Computed values

2-MnP4 [P-1] by BLYP => magnetization M 0.0 Bohr magnetons per atom
half-Heusler TiCoSn by r²SCAN+D3 => magnetization M 0.2 Bohr magnetons per atom; vs experimental value: saturation moment per atom 0.119 μB (C1_b half-Heusler)
orthorhombic Ba2YCu3O7 (Y-123) [Pmmm] by RPBE => magnetization M 0.0 Bohr magnetons per atom
jamesonite (Pb4FeSb6S14) by r²SCAN+D4 (remark: in its own antiferromagnetic order) => magnetization M 0.0 Bohr magnetons per atom
hexagonal FeGe [P6/mmm] by DFT-PBEsol (remark: in its own antiferromagnetic order) => magnetization M 0.0 Bohr magnetons per atom; vs experimental value: FeGe (P213): net moment 0.5 μB/atom (on a bulk sample)
La4FeSb2S10 [Pbcm] by HSEsol (remark: in its own antiferromagnetic order) => magnetization M 0.0 Bohr magnetons per atom
A15 Nb3Pb [Pm-3n] by vdW-DF2 => magnetization M 0.0 Bohr magnetons per atom
cubic Cr23C6 (chromium carbide) [Fm-3m] by revPBE => magnetization M 0.0 Bohr magnetons per atom